{"formula": "RhNi5Pt4Co4", "sg": "No. 6", "xc": "DFT (r2SCAN)", "magnetic moment [μB/atom]": 1.0}
{"formula": "GdSi", "sg": "No. 62", "xc": "HISS", "magnetic moment [μB/atom]": 3.7, "experimental value": "saturation moment per atom 3.65 μB (single crystal, in a saturating field, 4.2 K, pulsed-field magnetization up to 40 T)"}
{"formula": "CrTi5N6", "sg": "No. 12", "case": "(010) face, slab thickness = 13.3 Å", "xc": "DFT (r2SCAN)", "remark": "not the ground state", "magnetic moment [μB/atom]": 0.2}
{"formula": "CrGeO4", "sg": "I41md", "xc": "BEEF-vdW", "magnetic moment [μB/atom]": 0.3}
{"formula": "Fe3Pt2Si2", "sg": "No. 12", "xc": "AM05", "magnetic moment [μB/atom]": 0.9}
{"formula": "FeSN", "sg": "No. 31", "xc": "DFT-LDA", "magnetic moment [μB/atom]": 0.3}
{"formula": "ZrCr2S4", "case": "(001)-oriented slab, thickness ≈ 11 Å, indices referred to the ordered cell, O substituted for the outermost S", "xc": "PBEsol+SOC", "magnetic moment [μB/atom]": 0.7}
{"formula": "Cu3NiCo", "sg": "No. 160", "case": "(11-20) face, slab thickness = 7.4 Å", "xc": "DFT (PBEsol)", "magnetic moment [μB/atom]": 0.4}
{"formula": "FeRh2In", "sg": "Fm-3m", "xc": "DFT (r2SCAN)", "magnetic moment [μB/atom]": 1.1}
{"formula": "CuMoO4", "sg": "Cmcm", "case": "(110) surface, 9.6 Å film", "xc": "DFT (PBEsol)", "remark": "doubtful: the cells may be in different spin or electronic states, so their differences needn't come from the stated change", "magnetic moment [μB/atom]": 0.2}
{"formula": "GaAl3Fe6Re6", "sg": "No. 42", "xc": "optPBE-vdW", "magnetic moment [μB/atom]": 0.7}
{"formula": "Ni6Pd2Fe", "sg": "No. 12", "case": "(100) face, slab thickness = 10.2 Å", "xc": "vdW-DF-cx", "magnetic moment [μB/atom]": 0.8}
{"formula": "Cd6Fe", "sg": "No. 63", "xc": "DFT (PBEsol)", "magnetic moment [μB/atom]": 0.3}
{"formula": "AuMn2N", "sg": "No. 166", "case": "(11-20) face, slab thickness = 4.3 Å", "xc": "DFT (PBEsol)", "remark": "doubtful", "magnetic moment [μB/atom]": 1.0}
{"formula": "Ni4Co", "sg": "No. 87", "case": "(001) face, slab thickness = 3.5 Å", "xc": "hybrid DFT (HSE06)", "remark": "doubtful: the cells may be in different spin or electronic states, so their differences needn't come from the stated change", "magnetic moment [μB/atom]": 1.2}
{"formula": "double perovskite MoFeCa2O6", "case": "(010) face, slab thickness = 8.3 Å", "xc": "DFT (PBEsol)", "magnetic moment [μB/atom]": 0.4}
{"formula": "InPd2Pu2", "sg": "No. 127", "case": "(100) face, slab thickness = 3.7 Å", "xc": "DFT-LDA", "remark": "not the ground state", "magnetic moment [μB/atom]": 2.3}
{"formula": "BiMnCa2O6", "sg": "No. 12", "case": "(010) face, slab thickness = 5.6 Å", "xc": "r2SCAN+rVV10", "remark": "not the ground state", "magnetic moment [μB/atom]": 0.2}
{"formula": "MnRuCoSi", "sg": "F-43m", "xc": "TM", "magnetic moment [μB/atom]": 1.0, "experimental value": "MnRuCoSi (alloy, Fm-3m): saturation moment per atom 0.98 μB (3 K, vibrating sample magnetometry)"}
{"formula": "AgCo2Ir", "sg": "No. 166", "xc": "vdW-DF-cx", "magnetic moment [μB/atom]": 0.8}
{"formula": "Fe4TaHf3", "sg": "No. 123", "case": "(110) face, slab thickness = 8.7 Å", "xc": "DFT (r2SCAN)", "magnetic moment [μB/atom]": 0.4}
{"formula": "TiVO4", "sg": "P21/m", "case": "(010) surface, 11.0 Å film", "xc": "DFT (r2SCAN)", "magnetic moment [μB/atom]": 0.2}
{"formula": "ordered AmAs0.75P0.25", "sg": "No. 221", "xc": "hybrid DFT (HSE06)", "magnetic moment [μB/atom]": 3.0}
{"formula": "AuRhFe2", "sg": "No. 139", "case": "(100) face, slab thickness = 3.8 Å", "xc": "AM05", "magnetic moment [μB/atom]": 1.7}
{"formula": "Mn2FePdNi2", "sg": "P4mm", "case": "(110) surface, 7.7 Å film", "xc": "DFT (r2SCAN)", "magnetic moment [μB/atom]": 2.2}
{"formula": "BiIrSrBaO6", "sg": "No. 1", "xc": "hybrid DFT (HSE06)", "magnetic moment [μB/atom]": 0.2}
{"formula": "AlCo3", "sg": "No. 187", "case": "(11-20) face, slab thickness = 5.1 Å", "xc": "DFT (PBEsol)", "magnetic moment [μB/atom]": 1.1}
{"formula": "ZnMnCr2F8", "sg": "No. 12", "xc": "DFT (r2SCAN)", "remark": "not the ground state", "magnetic moment [μB/atom]": 1.1}
{"formula": "FePd2Cu", "sg": "I4/mmm", "case": "(100) surface, 3.9 Å film", "xc": "HISS", "remark": "doubtful: the cells may be in different spin or electronic states, so their differences needn't come from the stated change", "magnetic moment [μB/atom]": 1.0}
{"formula": "CuNpPO", "sg": "No. 129", "case": "(100) face, slab thickness = 3.7 Å", "xc": "DFT (r2SCAN)", "magnetic moment [μB/atom]": 0.9}
{"formula": "FeNaFr2Cl6", "sg": "No. 225", "case": "(110) face, slab thickness = 7.3 Å", "xc": "r2SCAN+rVV10", "magnetic moment [μB/atom]": 0.5}
{"formula": "Ni4Pt2Co", "sg": "No. 160", "case": "(11-20) face, slab thickness = 6.5 Å", "xc": "DFT (r2SCAN)", "magnetic moment [μB/atom]": 0.9}